Computed values

formula	space group	system	method	remark	result	measured
Pt3SSe5	Cm	free-standing 2D crystal, 1 layer	rev-vdW-DF2	doubtful	electron affinity 4.61 eV	-
L12 AuCu3(111) surface	-	6.5 Å film	DFT (PBEsol)	-	work function 4.99 eV	-
MnZnOS(11-20) surface	P3m1	5.5 Å film	PET-OMat-S (machine-learned potential)	-	surface energy 0.52 J/m2	-
ScTi3N4	Pm-3m	-	DFT (PBE)	-	lattice constant a 4.311 Å	-
B1 vanadium carbide(001) surface	-	8.2 Å film	SevenNet-0 (machine-learned potential)	-	surface energy 1.51 J/m2	VC (Fm-3m): mean surface energy = 1.35 J/m²
BaAl4(100) surface	I4/mmm	9.0 Å film	DFT (PBE)	-	work function 3.47 eV	-
silver tetrafluoroaurate (AgAuF4)	I4/mcm	-	DFT (PBEsol)	-	lattice constant a 5.705 Å; lattice constant c 10.69 Å; density 7.272 g/cm³; mean distance to the nearest neighbour 2.038 Å; mean distance from Ag to its 8 nearest neighbours 2.481 Å	a = 5.791, c = 10.817 Å (synchrotron powder XRD)
bcc tantalum(110) surface	-	7.0 Å film	r2SCAN meta-GGA	-	mean distance to the nearest neighbour 2.798 Å; distance between the film's outermost nuclei 4.513 Å; shortest distance between two atoms 2.798 Å	-